Computed values

Al$_{3}$AuLa [I4mm] by PBE => calculated band-gap energy 0.00 eV; vs measured: band gap = 0 eV (a metal, no gap)
Au$_{5}$Cu$_{3}$ [I4/mmm], neutral copper-site vacancy (next to 10 Au and 2 Cu), 32-atom supercell, Au-rich conditions by PW91 (remark: doubtful: it includes the strain energy of another functional's geometry) => formation energy E$_{f}$ 0.59 eV
beta-ZrNCl, two-dimensional (2D) nanosheet, 2 monolayers by r2SCAN => ionization energy 6.87 eV
ScN, film, in (001) orientation,, t ≈ 11 Å, outermost Sc atoms replaced with Y by LDA => calculated band-gap energy 0.00 eV
TaTiSiGe [Pmn2$_{1}$], (100) facet, 5.2-Å-thick slab by PBE => WF 4.40 eV
In$_{7}$Sb$_{7}$S$_{7}$P$_{2}$Te$_{12}$ [R3], widely separated impurity pair by r²SCAN+D4+SOC (remark: doubtful: it includes the strain energy of another functional's geometry) => E(pair) − E(isolated defects) 0.818 eV
Sc$_{7}$Cl$_{10}$ [C2/m], oxygen replacing chlorine (site 2 of 5), 1 of 20 replaced by PBEsol => ΔE$_{sub}$ -2.43 eV
ordered PtSe$_{1.75}$Te$_{0.25}$ [Cm], two-dimensional (2D) nanosheet, 1-layer-thick film by PBE+D3(BJ) (remark: doubtful) => ionization energy 4.91 eV
TiTaSi2 [R-3m] by PET-OMat-S (machine-learned potential) => G$_{VRH}$ 35.42 GPa, polycrystalline Young's modulus (Hill) 97.23 GPa, C11 183.9 GPa, C12 81.23 GPa, C13 118.1 GPa, C33 141.9 GPa
Ruddlesden-Popper SnBa$_{2}$O$_{4}$ [I4/mmm], (001) facet, 6.6-Å-thick slab by PBE => E$_{surf}$ 0.60 J/m^2
ReO3 [P6322], Nb substituting for Re, under +1.5% of biaxial strain in the (0001) plane, 1 in 6 by PBE => density of states within about 0.4 eV of the Fermi energy 0.251 states/eV per atom
AuH$_{4}$CoO$_{4}$ [P$\bar{1}$] by rVV10 => formation energy per atom -0.83 eV atom⁻¹
Al3InP2As2 [P1] by PBE => calculated band-gap energy 1.52 eV
Sc$_{2}$Ge$_{2}$Te$_{5}$ [P$\bar{3}$m1], neutral scandium-site vacancy, pure-element reservoirs, 36-atom supercell by MACE-MPA-0 (machine-learned potential) (remark: doubtful: it includes the strain energy of another functional's geometry) => formation energy E$_{f}$ 3.62 eV
3C-SiC, (110) facet, hydrogen-terminated film, 6.2 Å thick by PBE0@PBE => ionization energy 6.15 eV
Al$_{5}$Mg, film, in (010) orientation,, approximately 7 Å thick, {110} in cubic notation, with zinc replacing the outermost aluminum by LDA (remark: doubtful) => density of states within about 0.2 eV of the Fermi energy 0.265 states/eV per atom